DFT results

compound; space group; case; method; remark; result; observed
Ru(cyclo[CCHCHCHCH])(C₂H₅)(CO)₂* on the Ru(0001) surface; -; -; rev-vdW-DF2; a ligand is bound by another atom than usual; "shortest bond from adsorbate Ru to surface Ru 2.64 Å; shortest bond from adsorbate C to surface Ru 2.02 Å; longest Ru-C bond length within the adsorbate 2.35 Å; longest C-C bond length within the adsorbate 1.49 Å; Ru-H bond length within the adsorbate 1.88 Å; C-H bond length within the adsorbate 1.20 Å"; -
a-InGaZnO₄ (cooling rate 270 K/ps); -; "O atom (bonded to 1 In, 1 Ga and 1 Zn; to 2 In, 1 Ga and 1 Zn without the defect; 3.10 Å from the defect) at an O vacancy (charge +2; the missing O was bonded to 1 In, 1 Ga and 1 Zn; nearest metals Zn at 2.1 Å, In at 2.5 Å, Ga at 3.0 Å, Ga at 3.1 Å and Ga at 3.5 Å)"; DFT (r2SCAN); "such values missed their lab check; a learned potential made the glass"; "quadrupole coupling C_Q of ¹⁷O 5.88 MHz; field-gradient asymmetry η 0.13"; -
non-defect Zn-O bond near the interface of a-InGaZnO₄ covered by a-HfO₂; -; 0.4 Å into the amorphous HfO2 from interface 1, total charge 0, reaction: Zn-O + H2 → Zn-H + H-O; r²SCAN+rVV10 + transition-state theory with a kT/h prefactor; "one path at one site in one model; the reactants have a lower arrangement; not checked against measurements"; "log10 of the zero-point-corrected forward rate per second (at 125 °C) 4.6; log10 of the zero-point-corrected forward rate per second (at 400 °C) 8.3"; -
AlMe2Cl adsorbed on hydroxylated monoclinic HfO2(-111), with 2.3 terminal OH, 2.3 bridging OH and 2.3 H2O per nm²; -; coverage 0.76 per nm², intact; r²SCAN+rVV10; "not checked against measurements; a bond of the surface opens"; adsorption energy (against half a free [AlMe2Cl]2 molecule) -1.54 eV; -
silicon; -; substitutional arsenic dopant, charge +1, atom: Si with 3 Si at 2.36 Å and 1 As at 2.42 Å, 2.4 Å from the defect; HSE06 ΔSCF on r²SCAN geometries; "such values missed their lab check; one k-point can split like atoms by about 0.3 eV; the frozen core may make Si's shifts 10 to 20% too large"; core-level Si 2p binding-energy shift (relative to the perfect crystal) 0.82 eV; -
reaction AlH3(N(CH3)3)* → AlH2(N(CH3)3)* + H* on Al-terminated RuAl(100) precovered with 22.3 Ru per nm²; -; supercell area of 1.07 nm²; harmonic transition-state theory on r²SCAN+rVV10//rev-vdW-DF2; "the same calculation in rev-vdW-DF2 missed its lab check on clean surfaces' barriers; may include the slab's own magnetism; the layer is metastable; may be too fast, as any rise to the separated fragments isn't counted"; log10 of the reaction probability per collision from the gas (300 °C) 0.0; -
the gas-phase reaction [SbF3]2 → 2 SbF3; -; -; a collision-limit estimate on ωB97M(2)//PBE0-D3(BJ); "not checked against measurements; the dimer is a loose pair"; log10 of an upper bound on the high-pressure rate constant in s⁻¹ (200 °C) 12.6; -
the gas-phase reaction TaCl4(NH2) → TaCl3(NH2) + Cl; -; -; ωB97M(2)//PBE0-D3(BJ); -; bond dissociation enthalpy at 298 K 384.4 kJ/mol; -
VCl3; R-3; -; rev-vdW-DF2; "has imaginary modes; open d shells are described poorly without a U"; volume 22.2 Å³/atom; volume 22.62 Å³/atom (diffraction)
clean (10-10) surface of GaN; -; "reaction GaCl3(g) → GaCl2* + Cl* (dissociative adsorption; GaCl2 goes to the N atom and Cl to the Ga atom) at two bonded surface atoms (bare Ga and bare N), 1.32 nm² supercell"; r²SCAN+rVV10; -; zero-point correction to the adsorption energy before reaction 0.04 eV; -
gas-phase DEA reaction BH₂(PH₃) + e⁻ → BH(PH₃) + H⁻; -; -; r²SCAN-D4//ωB97X-D3(BJ); not checked against measurements; thermochemical threshold energy at 0 K 3.35 eV; -
bare β-Si3N4(0001); -; -; r²SCAN+rVV10; "the surface is metastable, as it has a lower form; a thin slab's edges, which may be those of its other face"; "valence band maximum relative to the vacuum level -6.19 eV; conduction band minimum relative to the vacuum level -3.35 eV"; -
CH₃CCCCH(ads) → CH₂CCCCH(ads) + H(ads) on the Mo(110) surface; -; -; r²SCAN+rVV10//rev-vdW-DF2; the same calculation in rev-vdW-DF2 missed its lab check; "activation barrier from the adsorbed reactant 0.64 eV; energy of the transition state relative to the gas-phase reactant -5.50 eV"; -
gaseous Ta(OMe)3; -; name: trimethoxotantalum; binary-encounter-Bethe (BEB) theory on Hartree-Fock orbitals with an ωB97M-V threshold; "not checked against measurements; Hartree-Fock's electronic state may differ from DFT's"; "total electron-impact ionization cross section at 8 eV 1.09 Å²; total electron-impact ionization cross section at 10 eV 1.98 Å²; total electron-impact ionization cross section at 12 eV 2.66 Å²; total electron-impact ionization cross section at 15 eV 4.32 Å²; total electron-impact ionization cross section at 20 eV 7.53 Å²; total electron-impact ionization cross section at 30 eV 12.8 Å²"; -
WOBr on the (110) surface of tungsten; -; -; detailed balance with unit sticking on rev-vdW-DF2; this method missed its lab check on binding energies; "log10 of the desorption rate constant in s⁻¹ (200 °C) -52.1; log10 of the desorption rate constant in s⁻¹ (300 °C) -39.8; log10 of the desorption rate constant in s⁻¹ (400 °C) -31.1"; -
surface reaction AlBrI_ads → AlI_ads + Br_ads on Al₃Sc(111), Al/Sc termination; -; -; optB88-vdW//rev-vdW-DF2; this method puts whole depositions too far uphill; reaction energy (each species adsorbed separately) -0.10 eV; -
amorphous In-Ga-Zn oxide (In:Ga:Zn = 1:4:1); -; "Ga atom (bonded to 4 O; 3.93 Å from the defect) at an O vacancy (charge 0; the missing O was bonded to 3 Ga; nearest metals Ga at 1.4 Å, Ga at 1.6 Å, Ga at 2.1 Å, Ga at 2.8 Å and Ga at 3.4 Å)"; DFT (r2SCAN); "such values missed their lab check; a learned potential made the glass"; "quadrupole coupling C_Q of ⁷¹Ga 16.9 MHz; field-gradient asymmetry η 0.61"; -
non-crystalline In–Ga–Zn oxide with [In]:[Ga]:[Zn] = 2:1:1; -; "O atom (bonded to 1 In, 1 Ga and 2 Zn; 3.06 Å from the defect) at an O vacancy (charge +2; the missing O was bonded to 1 In, 2 Ga and 1 Zn; nearest metals Ga at 2.1 Å, Ga at 2.2 Å, In at 2.7 Å, Ga at 3.0 Å and Zn at 3.1 Å)"; LAK on r²SCAN geometries; "such values missed their lab check; a learned potential made the glass; includes a lasting rearrangement of the glass"; quadrupole coupling C_Q of ¹⁷O -3.07 MHz; -
amorphous SiO2 with 4.1 OH per nm²; -; "C atom (in C2H2; bonded to H and C, and to O of the surface) of reacted C2H2 (inserted into a surface Si-O bond), coverage 0.69 per nm²"; PBEsol ΔSCF on r²SCAN+rVV10 geometries; "its lab check passed, but had no case like this; one small patch, and a learned potential made the glass; the surface is metastable, as it has a lower form; other products may be lower"; core-level C 1s binding energy (from the vacuum level of the adsorbate-free surface, calibrated to one measured line) 292.47 eV; -
clean Si-Co-Si trilayer-terminated CoSi₂(111); -; "surface Co atom (bonded to 7 Si, and to Cl and Mo of the adsorbate; 0.4 Å below the adsorbate-free surface's top heavy atom) beside reacted MoCl5 (split into Cl3Mo (on Co and Si), Cl (on Co and Si) and Cl (on Si)), surface concentration Γ = 0.91 nm⁻²"; r²SCAN ΔSCF on r²SCAN+rVV10 geometries; "its lab check passed, but had no case like this; its calibration, in a metal, may not carry over; other products may be lower"; core-level Co 2p3/2 binding energy (from the Fermi level, calibrated to one measured line) 778.40 eV; -
cubic iridium; Fm-3m, #225; hydrogen atoms inserted at random interstitial positions, 2.9 defects per 100 lattice sites, static lattice, directionally averaged; PBEsol + Kubo-Greenwood; "not checked against measurements; the extrapolation to zero broadening is over 20% unsure; spin-orbit coupling, which is left out, would probably raise it"; "residual resistivity 0.71 μΩ cm; residual resistivity per defect concentration 0.25 μΩ cm per % of sites"; -
a-Al₂O₃ with a surface OH coverage of 7.2 per nm²; -; "reaction [C2H5O]* + MoOCl4 → Cl* + [C2H5O]MoOCl3 at a full inhibitor layer of ethanol (bound by EtOH + OH* → C2H5O* + H2O; 5.4 per nm²), 1.11 nm² surface unit cell, gas-phase pressure of 10 Pa"; transition-state theory on HSE06-D3(BJ)//r²SCAN+rVV10; "not checked against measurements; from a constrained structure, not a true saddle; one patch of a glass that a learned potential made; the slab has a lower form; with estimated vibrations"; "log10 of the net rate per site in s⁻¹, ignoring competing reactions (250 °C) 1.1; log10 of the net rate per site in s⁻¹, ignoring competing reactions (400 °C) 0.8; log10 of the net rate per site in s⁻¹, ignoring competing reactions (550 °C) 0.7"; -
bare C54-TiSi2(001) versus amorphous HfO2 with 6.7 OH per nm²; -; "initial uptake of MoO2Cl2 after the inhibitor butanal (100 Pa; a full layer wherever it stays), precursor at 10 Pa"; transition-state theory on rev-vdW-DF2//r²SCAN+rVV10 (no better than guessing on published processes); "this method missed its lab check on sticking probabilities; first steps on ideal surfaces, not a film's selectivity; one patch of a glass that a learned potential made; the slab has a lower form; this approach missed its lab check on selectivity; uptake on HfO2 is rough"; log10 of the uptake rate on TiSi2(001) over that on HfO2 (250 °C) 0.0; -
missing oxygen atom near the interface of o-Hf₀.₅Zr₀.₅O₂(100) on a-SiO₂; -; 0.3 Å into the orthorhombic Hf0.5Zr0.5O2 from interface 2, at a site bonded to 1 Hf + 1 Si + 1 Zr, Fermi level at the VBM of orthorhombic Hf0.5Zr0.5O2, against O2 molecules; DFT (r2SCAN); "one site in one model; the defect moves or rebonds away from this site; not checked against measurements"; "formation energy (charge +2) -0.26 eV; formation energy (charge +1) 3.40 eV"; -